Computed values

PET-OMAD-S+D3(BJ) (machine-learned potential) gives tetragonal Sc3AlN4 (space group P4/mmm, No. 123) (uniaxially strained by +2.4% along [110], zero transverse strain) a minimum optical phonon frequency ω_min at the Γ point (imaginary modes negative) of -94.87 cm^-1.
PBEsol predicts that monoclinic GeSi5N8 (space group Pm, No. 6) ((001) in-plane biaxial strain of +0.75%) has a length of lattice vector a of 7.736 Å, a b-axis length of 2.961 Å, a c-axis length of 7.683 Å, a ρ of 3.547 g cm⁻³, an average nearest-neighbor distance ⟨d_NN⟩ of 1.745 Å and a minimum distance from N to its nearest neighbors of 1.721 Å.
PBEsol predicts that hexagonal Sc5Sn3 (space group P63/mcm, No. 193) (keeping the Ti5Sn3 lattice) has an average nearest-neighbor distance ⟨d_NN⟩ of 2.729 Å and an avg. 1NN shell distance (Sc site) of 3.062 Å.
PBEsol gives rhombohedral In2Ga2AlAs5 (space group R3m, No. 160) ((0001) in-plane biaxial strain of +2%) a strain energy per atom of 7.761 meV/atom and a ⟨σ_∥⟩ (tension positive) of 2.474 GPa.
PET-OMat-S (machine-learned potential) gives monoclinic InB5P6 (space group Cm, No. 8) a K_0 of 122 GPa.
PBEsol predicts that orthorhombic potassium trisulfide (K2S3) (space group Cmc21, No. 36) has a length of lattice vector a of 7.164 Å, a b-axis length of 10.00 Å, a c-axis length of 7.285 Å, a ρ of 2.219 g cm⁻³, an average nearest-neighbor distance ⟨d_NN⟩ of 2.507 Å and a minimum distance from K to its nearest neighbors of 3.078 Å. Measurements on it find a = 7.309, b = 9.914, c = 7.473 Å (diffraction, on the paper's own axes) and a density of 2.146 g/cm³ (X-ray density).
PBEsol gives rhombohedral SrTi2B2O7 (space group R32, No. 155) (+3% axial strain in the [11-20] direction) a length of lattice vector a of 5.089 Å, a c-axis length of 24.68 Å, a ρ of 2.795 g cm⁻³, an average nearest-neighbor distance ⟨d_NN⟩ of 1.585 Å, a minimum distance from Ti to its nearest neighbors of 1.810 Å and a maximum first-shell Ti–neighbour separation r_max of 1.955 Å.
PBEsol gives rhombohedral In5P3As2 (space group R3m, No. 160) ((0001) in-plane biaxial strain of +1.2%) a volume of 27 A^3/atom.
r2SCAN predicts that orthorhombic LaAu (space group Cmcm, No. 63) (+1% (001) biaxial strain, out-of-plane dimension fixed) has a N(E) within ~0.2 eV of E_F of 0.707 states/eV per atom, an avg. Fermi velocity v_F of 4.641 10⁵ m/s, a strain energy per atom of 2.542 meV/atom and a ⟨σ_∥⟩ (tension positive) of 1.396 GPa.
r2SCAN+rVV10 gives cubic Sr2ZrTiO6 (space group Fm-3m, No. 225) a minimum optical phonon frequency ω_min at the Γ point (imaginary modes negative) of -142.6 cm^-1.
PBE predicts that hexagonal HfPt6Si6 (space group P6/mmm, No. 191) (at 5 gigapascals) (remark: doubtful) has a N(E) within ~0.4 eV of E_F of 0.446 states/eV per atom.
PBE predicts that Sc3InN4 (space group R-3m) (-1.5% uniaxial strain along [1-100]) has a volume of 12 A^3/atom.
PBEsol predicts that hexagonal Nb5MoN6 (space group P-6m2, No. 187) (+1.6% (0001) biaxial strain, out-of-plane dimension fixed) has an average nearest-neighbor distance ⟨d_NN⟩ of 2.222 Å, a minimum distance from N to its nearest neighbors of 2.198 Å and a maximum first-shell N–neighbour separation r_max of 2.238 Å.
r2SCAN gives cubic CaTaO3 (space group Pm-3m, No. 221) a N(E) within ~0.2 eV of E_F of 0.230 states/eV per atom.
PBE+D3(BJ) gives trigonal In3GaSe3S (space group P3m1, No. 156) ((0001) in-plane biaxial strain of +2.4%) (remark: without LO-TO splitting) an ω_max(Γ) of 259 cm^-1.
PBEsol gives trigonal Li2ClBr (space group P3m1, No. 156) (+2% (0001) biaxial strain, out-of-plane dimension fixed) a static dielectric constant of 5.
PET-OMat-S (machine-learned potential) gives trigonal MgCd2HgS4 (space group P3m1, No. 156) (remark: without LO-TO splitting) an ω_max(Γ) of 341 cm^-1.
MACE-MPA-0 (machine-learned potential) gives hexagonal LaCu2 (space group P6/mmm, No. 191) (remark: without LO-TO splitting) an ω_max(Γ) of 171 cm^-1.
PBEsol gives Ga2AlNAs2 (space group P3m1) a volume of 19 A^3/atom.
PBEsol gives BeZn2S2Se (space group Imm2) a ρ of 4.262 g cm⁻³, an average nearest-neighbor distance ⟨d_NN⟩ of 2.193 Å, a length of lattice vector a of 3.733 Å, a b-axis length of 11.12 Å, a c-axis length of 5.309 Å and an avg. NN distance at the Be site (4 neighbors) of 2.170 Å.
PBEsol predicts that cubic Tl2DyCuCl6 (space group Fm-3m, No. 225) has a magnetic moment of 0.5 μB per atom.
AM05 predicts that monoclinic Ti2SiO6 (space group C2, No. 5) (-2% axial strain in the [001] direction) (remark: doubtful) has a hole eff. mass (directional harmonic avg.) of 2.101 m₀, a strain energy per atom of 1.329 meV/atom and a uniaxial stress (tension positive) of -0.941 GPa.
PET-OMat-S (machine-learned potential) gives hexagonal tantalum monocarbide (TaC) (space group P63mc, No. 186) a K_0 of 217 GPa. Measurements on TaC (rock salt, Fm-3m) find a bulk modulus of 283 GPa (single crystal, from measured single-crystal elastic constants).
SCAN gives Pb2Sn4SSe5 (space group Cm) (-1.5% uniaxial strain along [001]) a volume of 28 A^3/atom.
TPSS gives CsCl-type VMn (+5.4% shear, axes [001] and [110]) (remark: doubtful) a N(E) within ~0.2 eV of E_F of 0.322 states/eV per atom.
PBE0 predicts that trigonal Al3AsSb2 (space group P3m1, No. 156) ((11-20) in-plane biaxial strain of +3%) (remark: doubtful: it includes the strain energy of another functional's geometry) has a strain energy per atom of 29.36 meV/atom.
r2SCAN predicts that monoclinic sodium hydrogen selenate (NaHSeO4) (space group P21/c, No. 14) has an average electron effective mass of 0.63 m₀.
vdW-DF-C09 gives orthorhombic ferric vanadate (FeVO4) (space group Immm, No. 71) a volume of 9 A^3/atom. Experiment gives FeVO4 (Cmcm) a volume of 11.86 Å³/atom (diffraction).
EAM (force field) predicts that cubic CoCu (space group Pm-3m, No. 221) (at 10 gigapascals) has a ΔH relative to Cmmm of 17.57 meV/atom.
PET-OMat-S (machine-learned potential) predicts that Ba2ZrTe4 (space group I4/mmm) (-1.6% biaxial strain in the (001) plane) has a volume of 39 A^3/atom.
CHGNet 0.3.0 (machine-learned potential) gives μ-Nb7Ni6 ((0001) in-plane biaxial strain of +1%) a volume of 15 A^3/atom.
EAM (force field) gives rhombohedral FePtNi2 (space group R-3m, No. 166) (-0.5% axial strain in the [0001] direction) a strain energy per atom of 0.198 meV/atom and a uniaxial stress (tension positive) of -1.065 GPa.